Q: What does PET-OMAD-S (machine-learned potential) give for ordered W0.5Mo0.5Ru (Pmmm)?
A: The polycrystalline shear modulus in the Voigt-Reuss-Hill approximation is 106.7 GPa, the Hill Young's modulus EH is 286.2 GPa, the Poisson's ratio (Voigt–Reuss–Hill average) is 0.342, the isotropic aggregate VP is 5.661 km/s, the polycrystalline transverse sound velocity is 2.775 km/s and the Debye temperature from elastic constants is 381.0 K.

Q: What does HSE give for ZnTaVO6 (P1)?
A: The polycrystalline shear modulus in the Voigt-Reuss-Hill approximation is 24.45 GPa, the Hill Young's modulus EH is 59.09 GPa, the maximum zone-centre phonon frequency ω_max of the modelled cell is 1034 cm^-1, the Poisson's ratio (Voigt–Reuss–Hill average) is 0.208, the isotropic aggregate VP is 3.640 km/s and the polycrystalline transverse sound velocity is 2.210 km/s.

Task: estimate the SevenNet-l3i5 (machine-learned potential) result for MgAuF4 (P21/c).
Answer: polycrystalline shear modulus in the Voigt-Reuss-Hill approximation 23.88 GPa, Hill Young's modulus EH 63.87 GPa, Poisson's ratio (Voigt–Reuss–Hill average) 0.337, isotropic aggregate VP 4.000 km/s, polycrystalline transverse sound velocity 1.982 km/s and Debye temperature from elastic constants 278.0 K

Task: estimate the PET-MAD-S 1.6 (machine-learned potential) result for YZrSb (P4/nmm).
Answer: polycrystalline shear modulus in the Voigt-Reuss-Hill approximation 34.24 GPa, Hill Young's modulus EH 88.80 GPa, elastic stiffness c11 95.63 GPa, elastic stiffness c12 70.29 GPa, elastic stiffness c13 44.39 GPa and elastic stiffness c33 148.2 GPa

Task: estimate the MACE-MPA-0 (machine-learned potential) result for HfNi2Cu (P4/mmm).
Answer: polycrystalline shear modulus in the Voigt-Reuss-Hill approximation 56.60 GPa, Hill Young's modulus EH 151.1 GPa, elastic stiffness c11 190.3 GPa, elastic stiffness c12 139.2 GPa, elastic stiffness c13 119.7 GPa and elastic stiffness c33 239.4 GPa

Q: What does PET-OMat-S (machine-learned potential) give for LiSbTe2 (R-3m)?
A: The polycrystalline shear modulus in the Voigt-Reuss-Hill approximation is 17.91 GPa, the Hill Young's modulus EH is 45.56 GPa, the elastic stiffness c11 is 65.12 GPa, the elastic stiffness c12 is 21.87 GPa, the elastic stiffness c13 is 20.94 GPa and the elastic stiffness c33 is 46.09 GPa.

Q: What does PET-OMAD-S (machine-learned potential) give for Ti3LiAl2 (Cmmm)?
A: The polycrystalline shear modulus in the Voigt-Reuss-Hill approximation is 37.64 GPa, the Hill Young's modulus EH is 98.19 GPa, the Poisson's ratio (Voigt–Reuss–Hill average) is 0.304, the isotropic aggregate VP is 6.084 km/s, the polycrystalline transverse sound velocity is 3.226 km/s and the Debye temperature from elastic constants is 429.1 K.

Task: estimate the GGA-PBEsol result for t-hafnium oxide.
Answer: polycrystalline shear modulus in the Voigt-Reuss-Hill approximation 77.74 GPa, Hill Young's modulus EH 207.2 GPa, elastic stiffness c11 401.6 GPa, elastic stiffness c12 244.9 GPa, elastic stiffness c13 70.59 GPa and elastic stiffness c33 339.1 GPa
Measurements on HfO2 (P21/c) find a shear modulus of 109.2 GPa (powder, sonic resonance at room temperature). Measurements on HfO2 (monoclinic, P21/c) find a Young's modulus of 240 GPa (298 K).

Task: estimate the SevenNet-0 (machine-learned potential) result for AgTlGeF6 (P312).
Answer: polycrystalline shear modulus in the Voigt-Reuss-Hill approximation 4.61 GPa, Hill Young's modulus EH 12.88 GPa, elastic stiffness c11 39.00 GPa, elastic stiffness c12 32.47 GPa, elastic stiffness c13 12.33 GPa and elastic stiffness c33 20.09 GPa

Q: What does PET-OMAD-S (machine-learned potential) give for Al2NP (Pmn21)?
A: The polycrystalline shear modulus in the Voigt-Reuss-Hill approximation is 54.25 GPa, the Hill Young's modulus EH is 141.0 GPa, the Poisson's ratio (Voigt–Reuss–Hill average) is 0.300, the empirically predicted hardness HV is 8.192 GPa, the isotropic aggregate VP is 8.200 km/s and the polycrystalline transverse sound velocity is 4.386 km/s.

Task: estimate the PET-OMAD-S (machine-learned potential) result for ScHfPtZn (P4mm).
Answer: polycrystalline shear modulus in the Voigt-Reuss-Hill approximation 42.97 GPa, Hill Young's modulus EH 114.2 GPa, elastic stiffness c11 140.2 GPa, elastic stiffness c12 106.6 GPa, elastic stiffness c13 87.35 GPa and elastic stiffness c33 155.5 GPa

Task: estimate the PET-OMAD-S (machine-learned potential) result for NbS (P-6m2).
Answer: polycrystalline shear modulus in the Voigt-Reuss-Hill approximation 77.43 GPa, Hill Young's modulus EH 201.9 GPa, elastic stiffness c11 231.7 GPa, elastic stiffness c12 122.8 GPa, elastic stiffness c13 137.3 GPa and elastic stiffness c33 301.3 GPa

Q: What does GGA-PBEsol give for CsNa2LaCl6 (R3)?
A: The polycrystalline shear modulus in the Voigt-Reuss-Hill approximation is 5.68 GPa, the Hill Young's modulus EH is 15.10 GPa, the elastic stiffness c11 is 22.92 GPa, the elastic stiffness c12 is 12.80 GPa and the elastic stiffness c13 is 10.30 GPa.

Task: estimate the PET-OMat-S (machine-learned potential) result for Al3Ga2N4P (Imm2).
Answer: polycrystalline shear modulus in the Voigt-Reuss-Hill approximation 87.66 GPa, Hill Young's modulus EH 218.9 GPa, maximum zone-centre phonon frequency ω_max of the modelled cell 695.0 cm^-1, mixing enthalpy with respect to Imm2 Al5N4P and Imm2 Ga5N4P -5.056 meV atom⁻¹, Poisson's ratio (Voigt–Reuss–Hill average) 0.249 and empirically predicted hardness HV 13.24 GPa

Q: What does MACE-MPA-0 (machine-learned potential) give for LaPbO2Br (I4mm)?
A: The polycrystalline shear modulus in the Voigt-Reuss-Hill approximation is 20.37 GPa, the Hill Young's modulus EH is 51.34 GPa, the elastic stiffness c11 is 98.32 GPa, the elastic stiffness c12 is 36.92 GPa, the elastic stiffness c13 is 13.63 GPa and the elastic stiffness c33 is 39.19 GPa.

Q: What does MACE-MPA-0 (machine-learned potential) give for CsKTe (R-3m)?
A: The polycrystalline shear modulus in the Voigt-Reuss-Hill approximation is 4.25 GPa, the Hill Young's modulus EH is 11.33 GPa, the elastic stiffness c11 is 16.32 GPa, the elastic stiffness c12 is 8.07 GPa, the elastic stiffness c13 is 8.95 GPa and the elastic stiffness c33 is 16.92 GPa.